formula & space group & system & theory & remark & result & expt. \\
\hline
tetragonal SrMgTiPt2 & I-4m2 & (100) face, 6.4 Å thin film & hybrid DFT (HSE06) & - & mean density of states in a window of roughly ±0.2 eV centred on E_F 0.383 states/eV per atom & - \\
trigonal YbAl2Ge2 & P-3m1 & - & r2SCAN+SOC & - & mean density of states in a window of roughly ±0.2 eV centred on E_F 2.908 states/eV per atom & - \\
orthorhombic WSSe & Pmma & atomically thin sheet, 4-layer & HSE12s & - & theoretical smallest valence-to-conduction band gap at the same k-point 1.834 eV; orientationally averaged effective hole mass (harmonic average) 0.726 m0 & WSSe (alloy, P63/mmc): optical gap = 1.77 eV (1 layer, micro-photoluminescence peak) \\
monoclinic Y2RhSn & P21/m & (100) face, 17.4 Å thin film & DFT (PBEsol) & - & WF 3.83 eV & - \\
orthorhombic ordered AlAs0.5Sb0.5 & Pmc21 & - & PET-MAD-S 1.6 (machine-learned potential) & without LO-TO splitting & highest phonon wavenumber at q = 0 (without LO–TO splitting) 353 cm^-1 & - \\
wolframite-type ScNbO4 & P2/c & (010) surface, 17.0 Å film & DFT-LDA & doubtful: it includes the strain energy of another functional's geometry & specific surface energy 1.14 J/m2 & - \\
orthorhombic ordered Mg0.75Zn0.25Ga & Immm & (100) face, 6.0 Å thin film & r2SCAN+SOC & - & WF 3.38 eV & - \\
tetragonal Zr2PdGa & P4/mmm & - & DFT (PBEsol) & - & mean density of states in a window of roughly ±0.4 eV centred on E_F 0.741 states/eV per atom; Hill-averaged shear modulus G_H 49.93 GPa; Young's modulus E in the Hill approximation 133.0 GPa; C11 168.4 GPa; C12 94.29 GPa; C13 118.1 GPa & - \\